r²SCAN predicts that Pb at the Nb position (Pb_Nb) (site 5 of 5) in monoclinic Ta₃Nb₅N₈ (space group Pm) (10% Pb-doped) has a density of states within about 0.4 eV of the Fermi energy of 0.195 states/eV per atom. LDA predicts that orthorhombic Ru₂NbVO₈ (space group Immm) has a density of states within about 0.4 eV of the Fermi energy of 0.628 states/eV per atom, a DOS spin polarization near EF of -0.75 % and a maximum spin magnetic moment on a single atom of 0.324 μB. r²SCAN predicts that tetragonal HfZrN₂ (space group P4/mmm) has a cell volume per atom of 11.8 A^3/atom. LDA gives Hf3S4Se2 (space group Cm) (remark: doubtful) a conduction-band effective mass of 0.49 m0. r2SCAN+rVV10 predicts that monoclinic NbMo₃As₄ (space group Pm) (ε_biaxial = -1%, strain plane (001) in the ordered-cell basis) has a density of states within about 0.4 eV of the Fermi energy of 0.529 states/eV per atom. PBE predicts that a (110)-cut slab of InN (t ≈ 8 Å, outermost In atoms replaced with Ga) has a density of states within about 0.2 eV of the Fermi energy of 0.275 states/eV per atom. PBEsol gives Cs2HF (space group R-3m) a cell volume per atom of 28.3 A^3/atom. PBEsol+D3(BJ) gives the (110) facet of zinc-blende HgS (4.2 Å thick film) a calculated Eg (direct) of 1.218 eV. As measured, HgS (F-43m) has an optical gap of 0.54 eV (film, absorption edge from transmission and reflection).